Q: What does GGA-PBEsol give for Zr3Hf2O10 (space group C2/m)?
A: The mean distance from the Hf site to its 8 nearest neighbours is 2.177 Å.

Task: estimate the DFT-LDA result for double perovskite strontium cobalt tungstate (space group I4/m).
Answer: density 7.274 g/cm³, mean distance to the nearest neighbour 2.055 Å, lattice constant a 5.466 Å, lattice constant c 7.855 Å and mean distance from the Co site to its 6 nearest neighbours 1.994 Å
When it is measured, a = 5.583, c = 7.977 Å (295 K, synchrotron X-ray and neutron powder diffraction).

Task: estimate the LAK result for Fe2CoMn (space group R3m).
Answer: net magnetic moment 2.6 μB/atom

Task: estimate the GLLB-SC result for Zn2SSe (space group P-4m2).
Answer: calculated band gap 2.6 eV

Task: estimate the GGA-PBEsol result for Pt8SiGe3 (space group P-6m2) (at 2.5 GPa).
Answer: lattice constant a 4.143 Å, lattice constant c 12.13 Å, density 16.64 g/cm³, mean distance to the nearest neighbour 2.515 Å and mean distance from the Pt site to its first shell of neighbours 2.818 Å

Task: estimate the GGA-PBEsol result for ZrTiN (space group Pmn21).
Answer: formation energy -1.4 eV/atom

Q: What does PW91 give for Co2GeSi (space group P21) (under +5.4% shear between [010] and [100])?
A: The calculated band gap is 0.0 eV.

Q: What does GGA-PBE give for BiSbO4 (bismuth antimonate) (space group Cmmm) (uniaxially strained by +0.8% along [010])?
A: The energy relative to the unstrained cell is 0.489 meV/atom and the uniaxial stress, positive in tension is 1.605 GPa.

Task: estimate the MACE-MPA-0 (machine-learned potential) result for Pt2GeSi (space group Pmc21) (uniaxially strained by -1.5% along [010]).
Answer: volume 16 Å³/atom

Task: estimate the MACE-MPA-0 (machine-learned potential) result for ZrWO5 (space group C2) (C2 ordering).
Answer: volume 15 Å³/atom

Q: What does GGA-PBE give for InScNP (space group P3m1)?
A: The volume is 20 Å³/atom.

Task: estimate the SevenNet-0 (machine-learned potential) result for LiAlPb2O6 (space group P4/mmm) (remark: without LO-TO splitting).
Answer: highest zone-center phonon frequency 643 cm-1

Q: What does HSE give for YPb2NbO6 (space group P4/mmm)?
A: The calculated band gap is 2.5 eV.

Q: What does PET-MAD-S 1.6 (machine-learned potential) give for MgZn (space group Pm-3m) (under an applied pressure of 7.5 GPa)?
A: The volume is 15 Å³/atom.

Task: estimate the PET-OMAD-S (machine-learned potential) result for ZrNbN2 (space group R-3m).
Answer: volume 11 Å³/atom

Task: estimate the GGA-PBEsol result for Co2NBr (space group P-4m2) (remark: without LO-TO splitting).
Answer: highest zone-center phonon frequency 699 cm-1